BaCaSi$_{4}$ (I-4m2, no. 119) / SOGGA / density of states N(E) averaged over approximately E$_{F}$ ± 0.2 eV 0.284 states/eV per atom
MgCuNi2C (P4/mmm) / MVS / density of states N(E) averaged over approximately E$_{F}$ ± 0.2 eV 0.502 states/eV per atom
Mg$_{2}$Zn$_{2}$SnWO$_{8}$ (C2/m, no. 12) / r²SCAN (remark: without LO-TO splitting) / ω$_{max}$(Γ) 689 cm^-1
Ga$_{2}$PN (P4/mmm, no. 123), biaxially strained by -2.4% in the (001) plane / LAK / volume 13.2 Å³ per atom
NbAl (Fd-3m, no. 227) / r2SCAN+D3(BJ)-ATM / density of states N(E) averaged over approximately E$_{F}$ ± 0.2 eV 0.676 states/eV per atom
Ga$_{7}$NAs$_{6}$ (R3m, no. 160) / GGA-PBEsol / enthalpy of formation -0.20 eV per atom
L12 MnNi$_{3}$, biaxially strained by +0.8% in the (001) plane / MEAM (force field) / volume 11.4 Å³ per atom; vs expt.: unstrained MnNi3 (Pm-3m): volume 11.60 Å³/atom (diffraction)
Cs$_{2}$RbMg$_{3}$H$_{9}$ (R-3m, no. 166) / MACE-MPA-0 (machine-learned potential) / lowest q = 0 optical phonon frequency ν$_{opt}$ (minus sign if imaginary) 59.37 cm^-1